{"compound": "Cd2Mg2S3Se", "space_group": "Amm2, no. 38", "method": "HSE06", "remark": "doubtful: it includes the strain energy of another functional's geometry", "ΔE_f [eV atom⁻¹]": -1.12}
{"compound": "L12 MnPt3", "space_group": "Pm-3m", "system": "-1% biaxial strain in the (111) plane", "method": "r²SCAN", "unit-cell edge length a [Å]": 3.894, "ρ [g/cc]": 18.01, "mean nearest-neighbor separation [Å]": 2.737, "shortest Mn–neighbor distance in the first coordination shell [Å]": 2.737, "maximum distance from Mn to its first-shell neighbors [Å]": 2.770, "ε_⊥ (normal to the (111) plane) [%]": 0.786, "experiment": "unstrained MnPt3 (Pm-3m): a = 3.9 Å (diffraction)"}
{"compound": "MgO2", "space_group": "Pa-3", "system": "-1.5% biaxial strain in the (001) plane", "method": "MS-PBEl", "V/N [Å^3/atom]": 9.5}
{"compound": "Fe5Al4Si", "space_group": "P4/mmm", "system": "+1.5% biaxial strain in the (110) plane", "method": "PBEsol", "unit-cell edge length a [Å]": 2.822, "length of lattice vector c [Å]": 14.38, "ρ [g/cc]": 6.020, "mean nearest-neighbor separation [Å]": 2.426, "shortest Fe–neighbor distance in the first coordination shell [Å]": 2.363, "maximum distance from Fe to its first-shell neighbors [Å]": 2.960}
{"compound": "PbSi4C3Ge2", "space_group": "Cm, no. 8", "method": "PET-OMAD-S (machine-learned potential)", "K_0 [GPa]": 121}
{"compound": "CdZn3SeTe3", "space_group": "Amm2, no. 38", "method": "LDA", "ΔE_f [eV atom⁻¹]": -0.44}
{"compound": "InAlB2N4", "space_group": "Pm", "method": "PBEsol", "wavenumber of the lowest-lying optical phonon at the Brillouin zone centre (negative if imaginary) [1/cm]": 144.7, "one-third of the trace of the high-frequency dielectric tensor": 5.918, "n_avg (long-wavelength limit, mean over directions)": 2.433}
{"compound": "TaNi6Cu", "space_group": "P-6m2", "method": "LDA", "remark": "doubtful: it includes the strain energy of another functional's geometry", "ΔE_f [eV atom⁻¹]": -0.16}
{"compound": "ordered GaTe0.5S0.5", "space_group": "R3m, no. 160", "method": "rev-vdW-DF2", "wavenumber of the lowest-lying optical phonon at the Brillouin zone centre (negative if imaginary) [1/cm]": 56.41}
{"compound": "ordered Al0.25In0.75Te", "space_group": "I422, no. 97", "method": "HSE06", "V/N [Å^3/atom]": 31.5}
{"compound": "NaKSeO4", "space_group": "I-4, no. 82", "method": "MS-B86bl", "ΔE_f [eV atom⁻¹]": -1.33}
{"compound": "bismuth triselenide", "space_group": "R-3c, no. 167", "method": "r²SCAN", "computed minimum direct energy gap [eV]": 1.243, "experiment": "Bi2Se3 (R-3m): band gap = 0.3 eV (298 K)"}